Computed values

[MGGAC] ScTlGeCl6 (P312, No. 149): calculated smallest direct gap = 3.541 eV
[DFT (LDA)] MoSSe (Cm, No. 8), +1.5% biaxial strain parallel to (100): calculated smallest direct gap = 1.201 eV
[HISS] Al2B3N4As (Imm2, No. 44), lattice fixed to that of Al2B3N4P: calculated smallest direct gap = 1.675 eV
[hybrid DFT (HSE06)] GeSe (R-3m, No. 166), lattice fixed to that of GeTe: calculated smallest direct gap = 0.798 eV [measured: unstrained GeSe (Pnma): smallest direct gap = 1.15 eV (single crystal, room-temperature absorption)]
[GFN1-xTB (tight binding)] SiC (P42/mnm, No. 136), -0.8% biaxial strain parallel to (001): calculated smallest direct gap = 3.460 eV [measured: unstrained SiC (3C, F-43m): smallest direct gap = 6.0 eV (298 K)]
[DFT (PBEsol)] Ga3AlN4 (Amm2), +3% uniaxial strain along [001], other dimensions held: calculated smallest direct gap = 1.957 eV [measured: Ga3AlN4 (alloy, P63mc): band gap = 3.95 eV (film, 106 nm, 300 K, spectroscopic ellipsometry)]
[DD-r2SCANH] MgZnO2 (Pmn21, No. 31), +1.6% biaxial (001) strain at constant perpendicular cell length: calculated smallest direct gap = 4.585 eV [measured: MgZnO2 (alloy, P63mc): band gap = 4.5 eV (film)]
[evGW@r2SCAN] ZnScAlSe3Te (P1, No. 1), lattice fixed to that of ZnGaAlSe3Te: calculated smallest direct gap = 3.437 eV
[M05] InAl2P3 (Imm2, No. 44), +1.2% biaxial strain parallel to (001): calculated smallest direct gap = 3.476 eV
[hybrid DFT (HSE06)] SrBiAsO6 (P312), -2.4% biaxial strain in the (0001) plane: calculated smallest direct gap = 3.905 eV, energy relative to the unstrained cell = 15.98 meV/atom, mean in-plane stress, positive in tension = -7.687 GPa
[DFT (PBEsol)] BaCaSe2 (P63/mmc, No. 194): calculated smallest direct gap = 2.344 eV
[HISS+SOC] Ca2SrHf2O7 (I4/mmm, No. 139): calculated smallest direct gap = 6.287 eV, hole mass (harmonic mean over directions) = 1.306 m_e
[r2SCAN+D3(BJ)] rock-salt InN (Fm-3m, No. 225): calculated smallest direct gap = 1.413 eV [measured: InN (P63mc): band gap = 0.7 eV (300 K, direct)]
[hybrid DFT (HSE06)] MgCdZn2Se2S2 (C2, No. 5), -1.5% biaxial strain parallel to (001): calculated smallest direct gap = 2.749 eV, energy relative to the unstrained cell = 2.828 meV/atom, mean in-plane stress, positive in tension = -1.289 GPa
[rMGGAC] ZrPtGe (F-43m, No. 216): calculated smallest direct gap = 2.045 eV
[hybrid DFT (HSE06)] LaScCN2O2 (P3m1, No. 156), lattice fixed to that of LaYCN2O2: calculated smallest direct gap = 4.435 eV
[DD-PBE0] Al2GeTe (I-42d): calculated smallest direct gap = 1.537 eV
[HSE12] Cs2PtI6 (Fm-3m): calculated smallest direct gap = 1.804 eV [measured: optical gap = 1.3 eV (powder, UV-vis-NIR with integrating sphere)]
[DD-r2SCANH] SrCaZnAs2 (Cmc21), -0.8% biaxial strain in the (100) plane: calculated smallest direct gap = 1.648 eV
[HLE17] BaCaGa4O8 (Imm2), at 20 GPa: calculated smallest direct gap = 4.696 eV
[optPBE-vdW] ZrSSe (P21/m), -0.75% biaxial strain in the (100) plane: calculated smallest direct gap = 0.754 eV
[RS-DDH] PbZnSSe (P63mc), at 1 GPa: calculated smallest direct gap = 2.101 eV
[DFT (PBEsol)] In2Ga2AlP5 (R3m, No. 160): calculated smallest direct gap = 0.868 eV
[LAK] CaPdTe (F-43m): calculated smallest direct gap = 0.449 eV